Computed values

* ZnSnO₃ (zinc metastannate) (space group C2/m, no. 12), (100) facet, 10.4 Å thick film: PBE+D3 E_vac − E_VBM 6.75 eV
* BiTeCl (bismuth tellurochloride) (space group P6₃mc, no. 186), atomically thin sheet, 2 layers thick: PBE+D3(BJ) (remark: doubtful) E_vac − E_VBM 4.99 eV
* Al2GeSiO7 (space group Cm), (010) surface, 7.8 Å film: r²SCAN E_vac − E_VBM 7.76 eV
* 3R-WS2 (space group R3m), sheet, 4 layers: LDA (remark: doubtful) E_vac − E_VBM 5.13 eV; vs experiment: WS2 (R3m): ionisation energy 5.74 eV (film, 1 layer)
* 1T-tin diselenide (space group P3̄m1, no. 164), atomically thin sheet, 4 layers thick: RPBE E_vac − E_VBM 5.78 eV
* SnSi₂O₆(001) slab (space group C2/c, no. 15), 5.1 Å thick film: LDA E_vac − E_VBM 7.08 eV
* BiSbSe₂Te (space group R3m, no. 160), atomically thin sheet, 1 ML: HSE (remark: doubtful) E_vac − E_VBM 5.91 eV
* Al₃Sb₂As(112̄0) slab (space group P3m1, no. 156), 8.6 Å thick film: SCAN E_vac − E_VBM 5.21 eV
* zinc-blende SnC (space group F-43m), (110) surface, 3.6 Å film, hydrogen-capped: PBE+D3 E_vac − E_VBM 4.98 eV
* SnGe₂SeTe₂(112̄0) slab (space group P3m1, no. 156), 8.4 Å thick film: GGA-PBE E_vac − E_VBM 4.77 eV
* Al₂NP(112̄0) slab (space group R3m, no. 160), 8.6 Å thick film: r²SCAN E_vac − E_VBM 5.16 eV
* ordered InTe₀.₅Se₀.₅ (space group P6₃mc, no. 186), atomically thin sheet, 2 layers thick: LDA (remark: doubtful) E_vac − E_VBM 5.34 eV